Simulation summary

Calculations on MoCl6 (space group P-31m) with HSE06+D3 yield a theoretical band gap E$_{g}$ of 2.0 eV.

Calculations on monoclinic NbCuO$_{3}$ (space group No. 12) (biaxial ε$_{∥}$ = -2%, (001) plane) with r²SCAN+rVV10+SOC yield a V/N of 13 A^3/atom. In the lab, unstrained NbCuO3 (C2/m) shows a volume of 13.54 Å³/atom (diffraction).